Calculated properties

BaGe$_2$P$_2$ [#166] by rev-vdW-DF2 => volume 23.7 Å³ per atom [measured: BaGe2P2 (P42mc): volume 24.66 Å³/atom (diffraction)]
ZrTaSe$_2$ [#194] by SevenNet-l3i5 (machine-learned potential) => elastic constant C44 7.46 GPa, Poisson's ratio (Hill average) 0.365
AlIn$_2$Sb$_3$ [#63] by PBEsol => lattice constant a 5.868 Å, lattice constant b 18.94 Å, lattice constant c 5.498 Å, density 6.759 g/cm³, mean distance to the nearest neighbour 2.909 Å
Mo2ReSnS8 [Amm2] by HSE06+D3(BJ) (remark: doubtful: it includes the strain energy of another functional's geometry) => energy relative to the Pmm2 order with 57% unlike pairs -9.604 meV/atom